HSE06 predicts that InGa₃P₃As (space group #160) (cell parameters taken from InGa₃P₃Sb) has a calculated Eg^dir of 0.740 eV.

DD-RSH-CAM predicts that BeZnS₂ (space group #160) has a calculated Eg^dir of 5.078 eV.

evGW@r2SCAN predicts that Cu₂ZnI₄ (space group #121) (+1% uniaxial strain parallel to [100]) has a calculated Eg^dir of 3.478 eV. As measured, Cu2ZnI4 (I-42m) has a band gap of 3.1 eV (film, optical absorption).

r²SCAN predicts that Ba₂CaZn₃O₃S₃ (space group #146) ((0001)-plane biaxial strain: -4.5%) has a calculated Eg^dir of 3.365 eV.

GLLB-SC gives ordered MgS₀.₅Se₀.₅ (space group #166) ((0001)-plane biaxial strain: -0.5%) a calculated Eg^dir of 4.903 eV.

r²SCAN gives In₂Al₂P₃N (space group #25) a calculated Eg^dir of 0.916 eV.

HSEsol gives Zn₄SeS₃Br₄ (space group #1) a calculated Eg^dir of 3.215 eV.

DD-PBE0 predicts that YGa₄ScN₆ (space group #156) has a calculated Eg^dir of 3.125 eV.

r2SCAN+D3(BJ)-ATM predicts that Zn₂As₃Br (space group #15) has a calculated Eg^dir of 1.921 eV.

HSE06 predicts that InAlTe₃ (space group #11) has a calculated Eg^dir of 1.323 eV and a hole conductivity effective mass (directional harmonic mean) of 0.565 mₑ.

PBEsol predicts that cubic perovskite CsCdCl₃ has a calculated Eg^dir of 2.245 eV. Measurements on CsCdCl3 (P63/mmc) find an optical gap of 4.75 eV (optical absorption).

LAK gives Sc₂GaAlN₄ (space group #156) a calculated Eg^dir of 3.573 eV.

HSE06 gives Rb₄MgP₂ (space group #166) a calculated Eg^dir of 1.195 eV, a hole conductivity effective mass (directional harmonic mean) of 2.228 mₑ, a Voigt–Reuss–Hill shear modulus of 6.67 GPa, an E_VRH of 17.36 GPa, a C11 of 25.42 GPa and a C12 of 9.56 GPa.

PBEsol predicts that Ba₄BiCl₅ (space group #71) has a calculated Eg^dir of 1.052 eV.

QSGW predicts that SrPtAs₂O₈ (space group #12) has a calculated Eg^dir of 5.014 eV.

B1WC gives Cd2ZnSe3 (space group P3m1) a calculated Eg^dir of 1.497 eV. When Cd2ZnSe3 (alloy, P63mc) is measured, the band gap is 1.99 eV (295 K, photoluminescence).

LAK predicts that defect chalcopyrite CdGa₂S₄ (space group #82) has a calculated Eg^dir of 3.235 eV. When it is measured, the smallest direct gap is 3.25 eV (thiogallate, 300 K, forbidden transition, optical).

HSE06 gives Li₂AgBiBr₆ (space group #146) ((0001)-plane biaxial strain: +1%) a calculated Eg^dir of 3.961 eV.

rVV10 predicts that RuSe₂ (space group #12) (applied [001]–[010] shear of +1.2%) (remark: doubtful: the gap is so narrow that the bands may be crossed or inverted) has a calculated Eg^dir of 0.081 eV.

TASK gives LiBiTe2 (space group R-3m) a calculated Eg^dir of 1.955 eV.

HSE06 predicts that MgLi₂SiSe₄ (space group #31) has a calculated Eg^dir of 3.490 eV, a Voigt–Reuss–Hill shear modulus of 15.58 GPa, an E_VRH of 40.86 GPa, a Poisson's ratio (Hill) of 0.312, a longitudinal sound velocity vl (polycrystalline) of 4.118 km s⁻¹ and a shear sound speed (polycrystalline) of 2.154 km s⁻¹.

GW (G0W0@r2SCAN) predicts that MgAl₂Se₄ (space group #121) ((001)-plane biaxial strain: +3%) has a calculated Eg^dir of 3.636 eV.

DD-RSH-CAM gives Li₄OBr₂ (space group #139) a calculated Eg^dir of 7.837 eV.

mBEEF gives GaAlAsSb (space group P3m1) (-3.6% biaxial strain in the (0001) plane, other dimensions held) a calculated Eg^dir of 0.925 eV.